Computed values

| formula | space group | case | functional | remark | result | measured |
|---|---|---|---|---|---|---|
| GaInPSb | P3m1 | neutral phosphorus vacancy defect (Vac_P), 36-atom cell | DFT (PBEsol) | - | N(E) within ~0.4 eV of EF 0.200 states/eV per atom | - |
| Ag₃V (111) | Pm3̄m | 4.8 Å film | DFT (PBE) | - | N(E) within ~0.2 eV of EF 1.139 states/eV per atom; spin polarisation in the vicinity of the Fermi level 73.62 %; maximum atom-resolved spin moment 2.716 μB | - |
| thallium(I) oxide (Tl₂O) | - | nitrogen on the oxygen site (N_O) in a sheet, 25% N | DFT (PBEsol) | - | E_vac − EF 4.60 eV | - |
| Ni₄WHf | - | thin (100)-oriented layer, about 8 Å thick ({001} on the underlying tetragonal axes), with Co for the outermost Ni | DFT (PBEsol) | - | magnetic moment 0.24 μB/atom | - |
| In₂Cu₂AuNi (112̄0) | P3m1 | 8.8 Å film | r2SCAN meta-GGA | doubtful: it includes the strain energy of another functional's geometry | surface energy 0.84 J/m² | - |
| OsTiP | P31m | neutral phosphorus vacancy defect (Vac_P) (next to 6 Os and 3 Ti), 27-atom cell | DFT (PBE) | - | N(E) within ~0.4 eV of EF 0.522 states/eV per atom | - |
| MoTaSe₄ | Cm | freestanding sheet, 2 layers | r2SCAN meta-GGA | - | N(E) within ~0.2 eV of EF 0.542 states/eV per atom | - |
| beta-NaFeO2-type lithium indium selenide (010) | - | 4.3 Å film | PBE0@PBE | - | calculated Eg^dir 3.911 eV | bulk LiInSe2 (Pna21): band gap 2.83 eV (300 K, UV-vis-NIR transmission) |